Calculated properties

1. trigonal Ta₂WMoC₄ [No. 156]: r²SCAN unit cell dimension a 2.972 Å, c-axis length 11.41 Å
2. rhombohedral RbIrTe₂ [No. 166]: r²SCAN unit cell dimension a 4.135 Å, c-axis length 23.92 Å
3. ε-indium monoselenide [No. 187], Rh on the In site (site 2 of 2), substitution level 1/16: r2SCAN+D3(BJ) unit cell dimension a 4.022 Å, c-axis length 16.58 Å, mean distance between the dopant and its 4 nearest neighbours 2.442 Å, change in average atomic volume -1.784 %
4. chalcopyrite-type zinc tin phosphide, Rh on the Zn site, substitution level 1/10: r²SCAN unit cell dimension a 5.613 Å, c-axis length 11.42 Å, mean distance between the dopant and its 4 nearest neighbours 2.276 Å, change in average atomic volume -0.514 %
5. tetragonal W₂Cr₄GeSi [No. 123]: r²SCAN unit cell dimension a 4.347 Å, c-axis length 5.572 Å, mass per unit volume 10.67 g/cc, average distance from each atom to its closest neighbor 2.571 Å, mean interatomic distance between chromium and its 14 nearest neighbouring atoms 2.751 Å
6. trigonal Nb₄Mo₃Ru₂ [No. 164]: r²SCAN unit cell dimension a 4.499 Å, c-axis length 8.305 Å, mass per unit volume 9.829 g/cc, average distance from each atom to its closest neighbor 2.743 Å, shortest nearest-neighbor distance 2.740 Å
7. monoclinic GeSi₃ [No. 6]: r²SCAN unit cell dimension a 6.705 Å, length of lattice vector b 3.871 Å, c-axis length 12.79 Å
8. rhombohedral CsLaSTe [No. 160], Lu on the La site, substitution level 1/13: HSE06 unit cell dimension a 4.496 Å, c-axis length 25.58 Å, mean distance between the dopant and its 6 nearest neighbours 2.936 Å, change in average atomic volume -1.003 %
9. hexagonal Nb₇Ru₆B₈ [No. 175], P on the B site (6-fold site), substitution level 1/16: r²SCAN unit cell dimension a 9.519 Å, c-axis length 3.176 Å, mean distance between the dopant and its 6 nearest neighbours 2.347 Å, change in average atomic volume 1.477 %
10. WMo3Cu2Al10 [Cmmm]: r²SCAN unit cell dimension a 7.513 Å, length of lattice vector b 16.44 Å, c-axis length 3.755 Å
11. orthorhombic SrO₂ (strontium peroxide) [No. 63], Bi on the Sr site, substitution level 1/12: PBEsol unit cell dimension a 5.008 Å, length of lattice vector b 8.329 Å, c-axis length 4.841 Å, mean distance between the dopant and its 8 nearest neighbours 2.474 Å, change in average atomic volume -1.160 %
12. monoclinic LiN₃ (lithium azide) [No. 12]: r²SCAN unit cell dimension a 5.541 Å, length of lattice vector b 3.295 Å, c-axis length 4.849 Å [experimental value: a = 5.627, b = 3.319, c = 4.979 Å (on the paper's own axes)]